Calculated properties

Within GW (G0W0@PBE), Li3NbTe2S2 (space group Cmm2) is found to have a calculated band gap E_g of 3.4 eV.
An Al_Ge center in Ti2CGe MAX phase (25% Al) was studied in r²SCAN, where its DOS within ~0.4 eV of E_F equals 0.385 states/eV per atom.
Within MACE-MPA-0 (machine-learned potential), the (100) HfCoNiSi2 surface (space group #119) (3.7 Å film) is found to have a surface energy per unit area of 2.2 J/m².
The (100) surface of PtCuAl4 (space group I422) (12.3 Å film) was studied in GGA-PBE, where its WF equals 4.3 eV.
The (001) surface of orthorhombic NiGe (space group Pnma) (11.5 Å film) was studied in GGA-PBE, where its calculated band gap E_g equals 0.0 eV.
Experiment gives Sb2Se3 (orthorhombic, Pbnm setting, Pnma) an ionisation energy of 5.13 eV ((100) face, XPS valence band edge and secondary electron cut-off). Within PBE+D3(BJ), a sheet of Sb2Se3 (antimony selenide) (space group #62) (2 layers) is found to have an E_vac − E_VBM of 5.0 eV.
Within HSEsol, the (110) ScInN2 surface (space group #123) (11.4 Å film) is found to have a calculated band gap E_g of 0.9 eV.
Within r²SCAN, the (010) Ti2HfCN2 surface (space group #44) (6.5 Å film) is found to have a surface energy per unit area of 1.6 J/m².
the (110) PbGe surface (space group #216) (4.6 Å film) was studied in GGA-PBEsol, where its conduction band minimum below the vacuum level equals 4.0 eV.
V substituting for Mo (3-fold site) in Ta3Mo3C4Si2 (space group P-3m1) (16.7% V) was studied in GGA-PBEsol, where its DOS within ~0.4 eV of E_F equals 0.567 states/eV per atom.
thortveitite-type manganese pyrophosphate (space group #12) was studied in PBE0 (remark: not the ground state), where its total magnetic moment per atom equals 0.9 μB/atom.
The (100) surface of PdNiGe2 (space group Pmn21) (7.1 Å film) was studied in MS2, where its DOS within ~0.2 eV of E_F equals 0.473 states/eV per atom.
Measurements on CdGeP2 (I-42d) find a volume of 22.15 Å³/atom (diffraction). Within SevenNet-l3i5 (machine-learned potential), chalcopyrite cadmium germanium phosphide (space group #122) is found to have a volume per atom of 23 Å³ per atom.
Within r²SCAN, a neutral V_C center in Hf4CN3 (space group #65) (32-atom cell) is found to have a DOS within ~0.4 eV of E_F of 0.271 states/eV per atom.
Within r²SCAN, a (001) film of NiSi (about 8 Å thick, with Al for the outermost Si) is found to have a DOS within ~0.2 eV of E_F of 0.351 states/eV per atom.
Within rev-vdW-DF2, ZrRuN2 (space group #166) (remark: doubtful: it includes the strain energy of another functional's geometry) is found to have a formation energy per atom of -1.0 eV/atom.